Computed values

ZrS₂ (zirconium disulfide) [P6₃mc] was studied in r2SCAN+D4, where its density equals 3.66 g/cm³ and its energy above competing phases equals -54 meV/atom. When ZrS2 (P-3m1) is measured, the density is 3.82 g/cm³ (pycnometry). Within VASP (PBE, initial state), the +0.5% strained H₂N-Si-CH₂-Si-F dimer structure is found to have a Si 2p shift of the left atom of 0.10 eV and a Si 2p shift of the right atom of 0.65 eV. Ag2 K1 S4 Ta1 [I4̄2m] was studied in r2SCAN+rVV10, where its volume equals 22 Å³ per atom. Within VASP (r2SCAN), GaP with 1.2×10¹⁵ cm⁻³ Mg at +0.45% strain is found to have a binding energy of 46.0 meV, a rms radius of 2.45 nm and a freeze-out temperature of 84.3 K. threefold-coordinated F in ZrO₂ at Δμ(O) = −1.6 eV was studied in VASP (PBEsol, Makov-Payne) (remark: Fermi level 2 eV below the conduction edge), where its formation energy equals -0.511 eV. CFBr2(CH3) was studied in r2SCAN-D4, where its lattice energy equals 47.1 kJ/mol and its molar volume equals 76.9 cm³/mol. As1 Se2 Ta2 [R3m] was studied in r2SCAN+D4, where its barrier to sliding equals 1.11 meV/Å² and its barrier to sliding, at the harder gap if there are two equals 1.11 meV/Å². La2Ir5B4 [Fmmm] was studied in DFT (r2SCAN), where its density equals 13.37 g/cm³, its energy above competing phases equals -15 meV/atom, its cohesive energy equals 7.01 eV/atom and its states at Fermi level equals 0.26 per eV per atom. Within r2SCAN+rVV10, KTa(BO3)2 [R-3] is found to have a net moment of 0.0 μB per atom. Pd2 Sc1 Si2 [I4/mmm] was studied in DFT (r2SCAN), where its calculated band gap equals 0.0 eV. Within DFT (r2SCAN), tetragonal barium peroxide is found to have an energy of formation of -2.1 eV per atom. Measurements on it find a formation enthalpy of -634.3 kJ/mol, or -2.191 eV/atom (single crystal, 298 K). Within our DFT code (LDA), ⅔ CH3 + ⅓ SiH3 on Si(111) at −1.6% strain is found to have a grafting energy of 0.137 eV per site and an ionisation potential of 4.18 eV. Within our DFT code (PBEsol), SiC: 4H-SiC with 3 N added and 1 C removed, structure 419646 is found to have an energy from the start of -1.19 eV. alpha-uranium trioxide [P3̄m1] was studied in r2SCAN+rVV10, where its volume equals 13 Å³ per atom. When UO3 (Pm-3m) is measured, the volume is 18.06 Å³/atom (diffraction). Within NEVPT2, brannerite-type zinc metavanadate is found to have an energy of Ni²⁺'s ³T2 band of 0.97 eV, an energy of Ni²⁺'s ³T1(F) band of 1.68 eV and an energy of Ni²⁺'s ³T1(P) band of 3.31 eV. hexagonal yttrium fluorosulfide was studied in DFT (r2SCAN), where its energy of formation equals -3.3 eV per atom. KSbO₃ (potassium metaantimonate) [R3̄] was studied in HSE06+D3, where its volume equals 15 Å³ per atom. Measurements on KSbO3 (R-3) find a volume of 15.11 Å³/atom (diffraction). Within DFT (r2SCAN), interstitial H (Hᵢ) in GdAl₃(BO₃)₄ (gadolinium aluminum borate) [R32] is found to have a volume that one added H atom takes up of 2.2 Å³ and a change of the cell's net moment with one H atom added of -1 μB. Ir3Au/Ru(0001) at −1% strain, 130 °C, 10000 Pa was studied in VASP (RPBE), where its lowest exchange energy with the second layer equals 0.08 eV, its barrier of OH + H equals 0.75 eV and its log10 of the cleaning time in seconds equals 1.94. The (0001) surface of Pb2Cd(BO3)2 [P-3] (against: CdTe) was studied in r2SCAN+rVV10, where its semilocal ionisation energy equals 5.04 eV and its semilocal electron affinity equals 1.56 eV. Within HSE06 level and multiphonon plus radiative capture, with detailed balance, the Sr-O defect in Al₅Ga₃₁N₃₆ is found to have a DLTS peak temperature of 303 K. Within r2SCAN+rVV10, diaspore (aluminum oxyhydroxide) [Pnma] is found to have a density of 3.41 g/cm³, an energy above competing phases of -23 meV/atom and a cohesive energy of 5.49 eV/atom. When it is measured, the density is 3.4 g/cm³ (diaspore, α, 298 K). Within our DFT code (PBEsol), Si: silicon with 3 O and 1 Si added, structure 4c529a is found to have an energy from the start of -1.31 eV. Within VASP (PBEsol with hybrid band edges), ZnTe with 5% MgTe, doped with 10^17.1 cm⁻³ Na, grown at 700 °C with anion share 1 is found to have a log10 of the holes per cm³ of 16.93 and a log10 of the compensating charge per cm³ of 16.42.